MoPr2B2O9 (P-1, no. 2), zirconium replacing praseodymium, most favourable growth environment for this defect, position 2i, (x, y, z) = (0.34, 0.29, 0.95) / r2SCAN with HSE06 band edges (remark: further charges may be stable) / formation energy with Fermi level in mid gap: 0.46 eV
NaBa3Ir2O9 (P63/mmc), 193Ir Mössbauer spectrum / DFT (r2SCAN) / isomer shift against Ir metal (Ir): 0.62 mm/s / quadrupole splitting (Ir): -2.28 mm/s / field gradient Vzz (Ir): -14.8 ×10²¹ V/m² / field gradient's asymmetry (Ir): 0.00
intermetallic Rh4Pt (Immm, no. 71) / DFT (r2SCAN) / field gradient Vzz (Pt): -1.93 ×10²¹ V/m² / field gradient's asymmetry (Pt): 0.03
zinc indium gallium oxide Zn2InGaO5 (P63/mmc, no. 194), conduction electrons / r2SCAN+SOC / Seebeck coefficient at 600 K (doping 1e+20 per cm³): -67 μV/K
intermetallic NbRuIrPt (Pmmm, no. 47), 193Ir Mössbauer parameters / DFT (r2SCAN) / quadrupole splitting (Ir): 0.82 mm/s / field gradient Vzz (Ir): 5.29 ×10²¹ V/m² / field gradient's asymmetry (Ir): 0.16
VCr2C2 (Cmcm) / r2SCAN+SOC / magnetic anisotropy constant: 0.31 MJ/m³ / magnetic anisotropy energy: 0.047 meV per magnetic atom
intermetallic SrPtZn2Ga (Imm2, no. 44) / DFT (r2SCAN) / field gradient Vzz (Pt): 12.6 ×10²¹ V/m² / field gradient's asymmetry (Pt): 0.17
intermetallic Ni2Pt8Au (C2/m, no. 12) / DFT (r2SCAN) / field gradient Vzz (Au): 2.97 ×10²¹ V/m² / field gradient's asymmetry (Au): 0.64
yttrium boride YB (P4/mmm, no. 123) / DFT (r2SCAN) / mean Bader charge (Y): 1.11 e / mean Bader charge (B): -1.10 e
intermetallic Mg3AuIn (C2/m, no. 12) / DFT (r2SCAN) / field gradient Vzz (Au): 7.37 ×10²¹ V/m² / field gradient's asymmetry (Au): 0.23 / quadrupole coupling size (Au): 97.5 MHz / highest NQR line (Au): 49.1 MHz
Sc2MgS (R-3m) / DFT (r2SCAN) / lowest plasmon: 5.27 eV
intermetallic Ba3AgZn (C2/m, no. 12) / DFT (r2SCAN) / field gradient Vzz (Ag): -4.17 ×10²¹ V/m² / field gradient's asymmetry (Ag): 0.16 / field gradient Vzz (Zn): -4.30 ×10²¹ V/m² / field gradient's asymmetry (Zn): 0.74 / quadrupole coupling size (Zn): 12.7 MHz / highest NQR line (Zn): 3.50 MHz
IrCu2Zn2 (C2/c) / DFT (r2SCAN) / field gradient Vzz (Ir): 8.01 ×10²¹ V/m² / field gradient's asymmetry (Ir): 0.45 / quadrupole coupling size (Ir): 158 MHz / highest NQR line (Ir): 81.6 MHz
cesium technetium fluoride CsTc2F11 (Ibam, no. 72) / DFT (r2SCAN) / Neel temperature: 5.3 K
monoclinic strontium chromate, structure from r2SCAN relaxation / G0W0 and the Bethe-Salpeter equation, for the lowest exciton, which may be dark or indirect / calculated optical gap: 2.57 eV [measured: optical gap = 2.45 eV (taken as an indirect gap, at an unstated temperature, by optical absorption, on a single crystal)]
intermetallic Co14NiIr (P4/mmm, no. 123), 193Ir Mössbauer parameters / DFT (r2SCAN) / quadrupole splitting (Ir): 0.14 mm/s